[DFT-PBEsol] HfCo2Sn [P4/mmm]: cell volume per atom = 15 Å³ per atom [experiment: HfCo2Sn (Fm-3m): volume 15.03 Å³/atom (diffraction)]